Li2CaSe2 in P-3m1 was studied in PBEsol (remark: without LO-TO splitting), where its highest phonon wavenumber at q = 0 (without LO–TO splitting) equals 356 1/cm. Within PBEsol, Mg<sub>2</sub>SrWO<sub>6</sub> in No. 12 (on the lattice of Cd2SrWO6) (remark: without LO-TO splitting) is found to have a highest phonon wavenumber at q = 0 (without LO–TO splitting) of 764 1/cm. Within r2SCAN, ScNi<sub>2</sub>Ge<sub>2</sub> in No. 139 (remark: without LO-TO splitting) is found to have a highest phonon wavenumber at q = 0 (without LO–TO splitting) of 277 1/cm. Within HSE06, HfTaNi<sub>6</sub> in No. 187 (remark: without LO-TO splitting) is found to have a highest phonon wavenumber at q = 0 (without LO–TO splitting) of 271 1/cm. VIrNi in No. 194 was studied in PBEsol (remark: without LO-TO splitting), where its highest phonon wavenumber at q = 0 (without LO–TO splitting) equals 295 1/cm. Within MACE-MPA-0 (machine-learned potential), Al<sub>4</sub>TiSnO<sub>10</sub> in No. 38 (remark: without LO-TO splitting) is found to have a highest phonon wavenumber at q = 0 (without LO–TO splitting) of 826 1/cm. Within HSE06, CaGeF6 in R-3 (remark: without LO-TO splitting) is found to have a highest phonon wavenumber at q = 0 (without LO–TO splitting) of 666 1/cm. Ga3Al2Sb5 in I-4m2 was studied in r2SCAN (remark: without LO-TO splitting), where its highest phonon wavenumber at q = 0 (without LO–TO splitting) equals 337 1/cm. Within r2SCAN, HfCrN in P4/nmm (remark: without LO-TO splitting) is found to have a highest phonon wavenumber at q = 0 (without LO–TO splitting) of 566 1/cm. MoN in P63/mmc (-2.4% biaxial strain in the (11-20) plane) was studied in r2SCAN (remark: without LO-TO splitting), where its highest phonon wavenumber at q = 0 (without LO–TO splitting) equals 649 1/cm. Cu3Sn in P63/mmc (+1.5% biaxial strain in the (11-20) plane) was studied in PET-MAD-S 1.6 (machine-learned potential) (remark: without LO-TO splitting), where its highest phonon wavenumber at q = 0 (without LO–TO splitting) equals 205 1/cm. ZnTiO<sub>3</sub> in No. 2 was studied in r2SCAN (remark: without LO-TO splitting), where its highest phonon wavenumber at q = 0 (without LO–TO splitting) equals 851 1/cm. Sn<sub>2</sub>TiSe<sub>6</sub> in No. 12 was studied in r2SCAN+rVV10 (remark: without LO-TO splitting), where its highest phonon wavenumber at q = 0 (without LO–TO splitting) equals 270 1/cm. Within SevenNet-0 (machine-learned potential), Hf<sub>2</sub>RhAu<sub>3</sub> in No. 99 (+1% uniaxial strain along [110]) (remark: without LO-TO splitting) is found to have a highest phonon wavenumber at q = 0 (without LO–TO splitting) of 161 1/cm. Within PBEsol, Ga2S2Se in Cc (-1% biaxial strain in the (001) plane) (remark: without LO-TO splitting) is found to have a highest phonon wavenumber at q = 0 (without LO–TO splitting) of 388 1/cm. Within PBEsol, La<sub>2</sub>AlGe in No. 38 (remark: without LO-TO splitting) is found to have a highest phonon wavenumber at q = 0 (without LO–TO splitting) of 282 1/cm. Mn<sub>5</sub>Ni in No. 189 was studied in r2SCAN (remark: without LO-TO splitting), where its highest phonon wavenumber at q = 0 (without LO–TO splitting) equals 300 1/cm. ordered Hf<sub>0.5</sub>Zr<sub>0.5</sub>SeTe in No. 8 was studied in rVV10 (remark: without LO-TO splitting), where its highest phonon wavenumber at q = 0 (without LO–TO splitting) equals 214 1/cm. Within PET-OMat-S (machine-learned potential), Mn<sub>2</sub>CoGe in No. 216 (-2% biaxial strain in the (001) plane) (remark: without LO-TO splitting) is found to have a highest phonon wavenumber at q = 0 (without LO–TO splitting) of 268 1/cm. GaBNP in No. 26 was studied in PBEsol (remark: without LO-TO splitting), where its highest phonon wavenumber at q = 0 (without LO–TO splitting) equals 861 1/cm. Within HSE06, CrC2 in P6/mmm (on the lattice of CrB2) (remark: without LO-TO splitting) is found to have a highest phonon wavenumber at q = 0 (without LO–TO splitting) of 450 1/cm. ScInZnSe<sub>3</sub> in No. 63 (+1% biaxial strain in the (010) plane) was studied in PBEsol (remark: without LO-TO splitting), where its highest phonon wavenumber at q = 0 (without LO–TO splitting) equals 255 1/cm. GaSb (-3% biaxial strain in the (110) plane) was studied in r2SCAN (remark: without LO-TO splitting), where its highest phonon wavenumber at q = 0 (without LO–TO splitting) equals 240 1/cm. Measurements on GaSb (F-43m) find a highest zone-centre phonon of 226 cm⁻¹ (by Raman scattering, on a bulk sample). FrLuTe<sub>2</sub> in No. 194 was studied in r2SCAN (remark: without LO-TO splitting), where its highest phonon wavenumber at q = 0 (without LO–TO splitting) equals 154 1/cm. Within PET-MAD-S 1.6+D3(BJ) (machine-learned potential), ordered BeTe<sub>0.75</sub>Se<sub>0.25</sub> in No. 38 (+1% biaxial strain in the (010) plane) (remark: without LO-TO splitting) is found to have a highest phonon wavenumber at q = 0 (without LO–TO splitting) of 517 1/cm. LaSH in No. 187 was studied in PET-OMat-S (machine-learned potential) (remark: without LO-TO splitting), where its highest phonon wavenumber at q = 0 (without LO–TO splitting) equals 1103 1/cm. HfRuIrSi2 in I-4m2 was studied in PBEsol (remark: without LO-TO splitting), where its highest phonon wavenumber at q = 0 (without LO–TO splitting) equals 559 1/cm. Within rVV10, Nb3ReS8 in R3m (remark: without LO-TO splitting) is found to have a highest phonon wavenumber at q = 0 (without LO–TO splitting) of 387 1/cm. BaSrMgB2S6 in Cm (+2% biaxial strain in the (100) plane) was studied in r2SCAN (remark: without LO-TO splitting), where its highest phonon wavenumber at q = 0 (without LO–TO splitting) equals 850 1/cm. Within HSE06+D3, SrOBr in No. 12 (at 3 GPa) (remark: without LO-TO splitting) is found to have a highest phonon wavenumber at q = 0 (without LO–TO splitting) of 908 1/cm. Within PBEsol, Ti<sub>6</sub>Sn<sub>2</sub>O in No. 164 (remark: without LO-TO splitting) is found to have a highest phonon wavenumber at q = 0 (without LO–TO splitting) of 510 1/cm. Within r2SCAN, In<sub>3</sub>GaNSb<sub>3</sub> in No. 6 (remark: without LO-TO splitting) is found to have a highest phonon wavenumber at q = 0 (without LO–TO splitting) of 462 1/cm.